Compound	Symmetry	measured	Theory	Result
ZnAg$_{2}$SiTe$_{4}$	I$\bar{4}$	-	DFT (r2SCAN)	calculated direct gap E$_{g}$^dir 1.04 eV
Zn$_{2}$NI	Pnma	-	hybrid DFT (HSE06)	calculated direct gap E$_{g}$^dir 3.00 eV
SrIn2O4	P21/c	SrIn2O4 (orthorhombic, Pnma): band gap 3.67 eV (powder, diffuse reflectance); SrIn2O4 (tunnel structure, Pnma): band gap 3.6 eV	hybrid DFT (HSE06)	calculated direct gap E$_{g}$^dir 2.72 eV; calculated band gap in the presence of spin-orbit coupling 2.72 eV
AgCuAl2S4	I-4	-	hybrid DFT (HSE06)	calculated direct gap E$_{g}$^dir 2.97 eV